thiospinel MnSc2S4: calculated and measured properties

Volume
- calculated, GGA-PBE: 21.28 Å³/atom
- calculated, SevenNet-0 (machine-learned potential): 21.36 Å³/atom
- calculated, r²SCAN: 21.3 Å³/atom
- calculated, r2SCAN+rVV10: 21.07 Å³/atom
- expt.: 21.30 Å³/atom (diffraction)

Lattice constant a
- calculated, GGA-PBE: 10.6 Å
- expt.: 10.621 Å (295 K, X-ray powder diffraction)
- expt.: 10.623 Å (spinel)
- expt.: 10.606 Å (diffraction)

Curie-Weiss temperature
- calculated, r²SCAN: -42 K
- expt.: -23 K (spinel)
- expt.: -21 K (spinel)